compound	symmetry	system	method	E_form [eV per atom]	observed
Mn2SbTe	P-6m2	-	DFT-r2SCAN	-0.31	-
Zr3Te2	I4/mmm	-	optB86b-vdW	-0.74	-
monoclinic Li2MnO3	-	-	r²SCAN+U	-2.20	formation enthalpy -1230 kJ/mol, or -2.13 eV/atom (powder, quoted experimental value)
Cs8Ir7LaO24	R-3m	-	DFT-r2SCAN	-1.37	-
Bi2CuO4	P-1	-	r²SCAN+U+rVV10	-1.18	-
KH11C6O2	P-1	-	HSE06+D3	-0.50	-
C51O	R3	-	HSEsol	0.10	-
α-Ga2O3	R-3c	-	DFT-r2SCAN	-2.07	Ga2O3 (C2/m): formation enthalpy -1089.8 kJ/mol (298 K)
Rb2S4Se	C2	-	HSE06+D3	-0.66	-
B2Ni3Pd	Fmm2	-	DFT-r2SCAN	-0.17	-
CsNi12AlTi2O18	C2/m	-	r²SCAN+U	-1.74	-
ThCo3	Cmcm	no spin	DFT-r2SCAN	0.24	-
NaSiTe2	P21	-	r²SCAN+rVV10	-0.46	-
CdMgO4Pt	Cc	-	DFT-r2SCAN	-1.52	-
LaNd2O4	R-3m	-	DFT-r2SCAN	-3.38	-
Pd2W	Immm	-	DFT-r2SCAN	-0.04	-